As measured, WO3 (P21/c) has a volume of 13.22 Å³/atom (diffraction). According to PET-OMAD-S (machine-learned potential), orthorhombic tungstic oxide (space group Cmcm, orthorhombic) has a V/N of 14.0 Å³/atom.
According to DFT (PBE), hexagonal Mn3Fe3GaBi (space group P-6m2, hexagonal) (-3% axial strain in the [0001] direction) has a V/N of 13.4 Å³/atom.